Simulation summary

- Li3BiSe3S (space group Cm): rev-vdW-DF2 calculated smallest direct gap 0.602 eV
- trigonal Ga4NP2Sb (space group P3m1): r²SCAN lattice constant a 3.805 Å, lattice constant c 12.67 Å, density 4.982 g/cm³, mean distance to the nearest neighbour 2.246 Å, shortest distance from N to its first shell of neighbours 1.948 Å, longest distance from N to its first shell of neighbours 1.948 Å
- Al3PAs2 (space group Imm2): DFT-LDA (remark: doubtful) mean electron mass 0.31 electron masses
- orthorhombic SrO4I2 (space group Ccce): rVV10 (remark: without LO-TO splitting) top optical phonon 675 cm⁻¹
- rhombohedral FrPtF6 (space group R-3m): GGA-PBEsol density of states within about 0.4 eV of the Fermi level 0.984 states/eV per atom
- tetragonal CaIr2Al3 (space group P4/mmm): SevenNet-0 (machine-learned potential) (remark: doubtful: it relaxed to a cell whose proportions differ from the given one's by over 8%) volume 17 Å³ per atom
- monoclinic Pb2Ti3O8 (space group C2/m): DFT-LDA (remark: doubtful: it includes the strain energy of another functional's geometry) energy of formation -2.8 eV per atom
- hexagonal RbPdH3 (space group P63/mmc): HSE calculated band gap 0.0 eV
- Hf3Sn (space group Pm-3m), on the lattice of Ti3Sn: SevenNet-l3i5 (machine-learned potential) (remark: without LO-TO splitting) top optical phonon 193 cm⁻¹
- BeCdSSe (space group Pmc21): AM05+U mean electronic relative permittivity 6.297, long-wavelength refractive index (mean over directions) 2.509
- Ba2TiPdO6 (space group Fm-3m): r²SCAN volume 13 Å³ per atom
- orthorhombic Rb3NaCuI5 (space group Imm2): r²SCAN hole mass (harmonic mean over directions) 1.180 m_e, highest zone-centre vibration of the computed cell 208.4 cm⁻¹
- Sr4SbAs (space group Cmcm): DFT-LDA highest zone-centre vibration of the computed cell 169.6 cm⁻¹
- monoclinic Zn2TeSe (space group Cm): GGA-PBEsol mean electron mass 0.15 electron masses
- orthorhombic ScAgSn (space group Amm2): r²SCAN energy of formation -0.4 eV per atom
- tetragonal Ti2PbO2 (space group I4/mmm): MACE-MPA-0 (machine-learned potential) highest zone-centre vibration of the computed cell 485.5 cm⁻¹
- Sc4NO3 (space group Pm-3m): GGA-PBEsol resistivity at 300 K 15 μΩ cm
- rhombohedral BaCaS2 (space group R-3m), +1.6% biaxial strain in the (0001) plane, other dimensions held: LMBJ calculated smallest direct gap 3.630 eV
- hexagonal BaCdSn (space group P63mc): WC volume 31 Å³ per atom
- orthorhombic Zn5S2Se3 (space group Imm2), +2.4% uniaxial strain along [010], other dimensions held: HSE calculated band gap 2.5 eV [experimental value: ZnS0.4Se0.6 (alloy, F-43m): band gap 2.83 eV (film, optical transmittance)]
- triclinic Li2CaMgBrCl5 (space group P1): optB88-vdW energy of formation -2.2 eV per atom
- tetragonal CuScSe2 (space group I-42d): HSE volume 25 Å³ per atom
- D019 WIr3 (space group P63/mmc): HSE lowest optical phonon at the zone centre (negative if imaginary) 103.1 cm⁻¹
- tetragonal SrAcInO4 (space group I4mm): AM05 mean electronic relative permittivity 4.392, long-wavelength refractive index (mean over directions) 2.096, birefringence (extraordinary less ordinary index) 0.036
- monoclinic ZnCdSSe (space group Cm): HSE calculated band gap 2.1 eV [experimental value: Cd0.5Zn0.5S0.5Se0.5 (wurtzite, P63mc): band gap 2.43 eV (film, 300 K, optical transmission)]
- tetragonal HfVTi2N4 (space group I4/mmm): PET-OMAD-S (machine-learned potential) (remark: not the ground state) shear modulus (Hill average) 148.2 GPa, Young's modulus (Hill average) 374.3 GPa, elastic constant C11 563.8 GPa, elastic constant C12 119.6 GPa, elastic constant C13 104.7 GPa, elastic constant C33 584.3 GPa
- tetragonal CsKMgSe2 (space group I-4m2): r2SCAN+rVV10 median energy of the optical transitions 5.595 eV
- orthorhombic Y2ScInN4 (space group Pmm2): r²SCAN longest distance from Y to its first shell of neighbours 2.462 Å
- Sr3Bi2Se6 (space group R-3m), -1% uniaxial strain along [1-100]: r2SCAN+D3(BJ) (remark: without LO-TO splitting) top optical phonon 205 cm⁻¹
- Ba4SSe3 (space group Cmmm), +1.2% biaxial strain in the (100) plane: r²SCAN lowest optical phonon at the zone centre (negative if imaginary) 55.75 cm⁻¹, mean electronic relative permittivity 4.632, long-wavelength refractive index (mean over directions) 2.152
- tetragonal SrNbNO2 (space group P4mm), on the lattice of BaNbNO2: PBEsol+DMFT calculated band gap 2.3 eV [experimental value: unstrained SrNbNO2 (perovskite): optical gap 1.8 eV]
- AlB2-type scandium diboride (space group P6/mmm), +3% uniaxial strain along [0001]: rVV10 volume 10 Å³ per atom [experimental value: unstrained ScB2 (P6/mmm): volume 10.08 Å³/atom (diffraction)]